Calculated properties

Compound; Space group; Case; lab value; Functional; Remark; Result
β-InSe; #194; point defect Au_Se, 1 in 16; -; HSE06+D3(BJ); -; theoretical E_LUMO − E_HOMO 0.000 eV
YO; #166; -; -; OFR2; doubtful: it includes the strain energy of another functional's geometry; heat of formation -3.0 eV/atom
In5CsS8; #12; neutral point defect Va_In (site 2 of 3), 28-atom cell, from the pure elements; -; r2SCAN+D3(BJ); -; formation enthalpy 4.5 eV
Sn2Co; #140; point defect Ge_Co, 1 in 8; -; DFT (PBEsol); -; substitution energy 1.5 eV
Au5Cu6Zn; Immm; (001) surface, 11.8 Å film; -; hybrid DFT (HSE06); -; theoretical band-gap energy 0.0 eV
GeP; #160; two-dimensional structure, 4 layers; -; rVV10; -; cleaving energy 0.4 J m-2
Nb2BaO6; #55; -; -; DFT (LDA); doubtful: it includes the strain energy of another functional's geometry; heat of formation -3.1 eV/atom
Rh4PtGa5; P4/mmm; (110) surface, 4.1 Å film; -; GAM; doubtful; density of states within about 0.2 eV of the Fermi energy 0.519 states/eV per atom
In4N2PAs; #156; -; -; r2SCAN+D4; -; density of states within about 0.4 eV of the Fermi energy 0.083 states/eV per atom
β-TaBiO4; -; point defect Ga_Ta (site 1 of 2), 1 in 4; undoped TaBiO4 (P-1): band gap 2.77 eV (powder, UV-visible diffuse reflectance); HISS; doubtful: the cell isn't fully relaxed; "theoretical largest energy gap near the Fermi level 2.329 eV; theoretical E_LUMO − E_HOMO 2.329 eV"
GaNb2C MAX phase; -; -; -; DFT (r2SCAN); -; density of states within about 0.4 eV of the Fermi energy 0.387 states/eV per atom
ordered Ca2AgIn0.5Ga0.5; #166; (11-20) face, 10.4 Å film; -; DFT (r2SCAN); -; "mean NN distance 3.059 Å; slab thickness between the outermost nuclei 8.393 Å; minimum atomic pair distance r_min 2.953 Å"
Ni2Zr; #139; -; -; DFT (PBEsol); -; theoretical band-gap energy 0.0 eV
Co4PdNi; Amm2; (010) surface, 6.4 Å film; -; hybrid DFT (HSE06); -; theoretical band-gap energy 0.0 eV
Zn2Au2MgSr; #164; (11-20) face, 6.7 Å film; -; DFT (r2SCAN); -; work function Φ 3.5 eV
VCl3; C2/m; sheet, 1 layer; -; r2SCAN+D3(BJ); doubtful; cleaving energy 0.2 J m-2